| Formula | Symmetry | Case | Method | Remark | Result | experiment |
|---|---|---|---|---|---|---|
| VMoSe3Te | Imm2 | - | rev-vdW-DF2 | - | average DOS within approximately ±0.4 eV of the Fermi level 0.448 states/eV per atom; spin polarization around the Fermi energy -16.80 %; largest on-site spin moment 0.807 μB | - |
| Al8Eu2Ge3Rh2Si | I4mm | - | r2SCAN | - | net magnetic moment μ 0.9 Bohr magnetons per atom | - |
| Y5CS5 | P-1 | neutral C interstitial, 33-atom cell | LDA | - | average DOS within approximately ±0.4 eV of the Fermi level 0.151 states/eV per atom | - |
| AlAs3Ga2 | P2_1 | neutral Ga-on-Al antisite defect, pure-element reservoirs, 72-atom supercell | LDA | doubtful: it includes the strain energy of another functional's geometry | E_form 0.3 eV | - |
| La2Pd4AuSb3 | P-4m2 | - | EV93 | - | average DOS within approximately ±0.4 eV of the Fermi level 0.451 states/eV per atom | - |
| CdZn2S2Te | P3m1 | neutral S vacancy (next to 1 Cd and 3 Zn), 24-atom cell, from the pure elements | vdW-DF3-opt2 | doubtful: it includes the strain energy of another functional's geometry | E_form 3.1 eV | - |
| MgIrP | P21/c | Pt substituting for Ir, 25% Pt | PBEsol | - | average DOS within approximately ±0.4 eV of the Fermi level 0.258 states/eV per atom | - |
| Y2ScAlN4 | C2/m | - | PBEsol | - | calculated energy band gap 0.2 eV | - |
| ScAgSn | P-6m2 | (11-20) surface, 11.7 Å film | HSE06 | - | E_vac − EF 4.3 eV | - |
| ScTlGeCl6 | P312 | (11-20) surface, 13.4 Å film | HSE06 | - | calculated energy band gap 4.4 eV | - |
| BaBr3Rb | Pmmn | Sr atom occupying a Rb lattice site, 1 of 6 replaced | LDA | doubtful | total spin moment ms of the cell 0.167 μB; largest on-site spin moment 0.045 μB | - |
| CdHg4S3SeTe | C222 | - | PBEsol | - | ΔHf -0.3 eV atom⁻¹ | - |
| AuSn4 (110) surface | I4_1/a | 8.8 Å thick layer | r2SCAN | - | surface energy σ 0.3 J/m² | - |
| B2Ru | Pmmn | - | HSE06 | - | average DOS within approximately ±0.2 eV of the Fermi level 0.113 states/eV per atom | - |
| CoMoP | Pnma | neutral missing Mo atom, 24 atoms/cell | PBEsol+DMFT | - | largest paramagnetic-state d-shell local moment at long times 0.231 μB; max. instantaneous d moment 1.768 μB | - |
| BrF2K3 (100) surface | Immm | 6.4 Å thick layer | PBEsol | - | calculated energy band gap 3.3 eV | - |
| KMnO4 (001) surface | Pnma | 11.1 Å thick layer | HSE06 | - | calculated direct gap Eg,dir 3.421 eV | - |
| LaNbMnGe2 | I-4m2 | (100) surface, 4.0 Å film | BEEF-vdW | - | average DOS within approximately ±0.2 eV of the Fermi level 0.765 states/eV per atom; spin polarization around the Fermi energy -7.88 %; largest on-site spin moment 2.423 μB | - |
| AcHO | F-43m | - | r2SCAN | - | ΔHf -2.4 eV atom⁻¹ | - |
| CsNa2H2F | Immm | neutral F vacancy, 30-atom cell | LDA | - | total spin moment ms of the cell 1 μB; largest on-site spin moment 0.358 μB | - |
| BaCaGe2Rh2 | P4mm | neutral Rh-on-Ge antisite defect (site 1 of 2), pure-element reservoirs, 24-atom supercell | MACE-MPA-0 (machine-learned potential) | - | E_form 1.9 eV | - |
| Y5ScSb6 | C2/m | Te substituting for Sb (site 2 of 2), 1 in 18 | HSE06 | - | substitutional energy -0.8 eV | - |
| chalcopyrite CuInSe2 | I-42d | Y substituting for In, 1 in 8 | HSE06 | doubtful: it includes the strain energy of another functional's geometry | substitutional energy -2.6 eV | - |
| AuBaSc | P4/nmm | - | r2SCAN+D3(BJ)-ATM | - | average volume per atom 30 Å3/atom | - |
| β-CuI | P-3m1 | Br atom occupying an I lattice site, 1 of 18 replaced | TASK | - | calculated largest energy gap near the Fermi level 2.905 eV; calculated highest occupied to lowest unoccupied eigenvalue gap 2.905 eV | undoped CuI (F-43m): band gap = 3.0 eV (approximate) |
| B2FeO4 | C2/c | neutral missing O atom (3-fold site), 28 atoms/cell | r2SCAN | not the ground state | total spin moment ms of the cell 16 μB; largest on-site spin moment 3.643 μB | - |
| CrW5 | C2/m | - | MS-B86bl | - | average DOS within approximately ±0.2 eV of the Fermi level 0.497 states/eV per atom | - |
| RhSn2 | I4/mcm | - | HSE06 | - | average volume per atom 19 Å3/atom | volume = 19.37 Å³/atom (diffraction) |
| Ag2CdS4Si (100) surface | I-42m | 11.0 Å thick layer | HSE12 | - | conduction band minimum below the vacuum level 4.7 eV | - |
| ZrTiN2 | I41/amd | - | PBEsol | - | average volume per atom 11 Å3/atom | - |
| CrMn3V4 (110) surface | P4/mmm | 10.1 Å thick layer | r2SCAN | - | average distance from each atom to its closest neighbor 2.422 Å; extent of the slab's atomic coordinates along the surface normal 8.134 Å; minimum interatomic distance 2.350 Å | - |
| GaSiZr4 (101) surface | P4/mcc | 4.1 Å thick layer | r2SCAN | - | E_vac − EF 3.6 eV | - |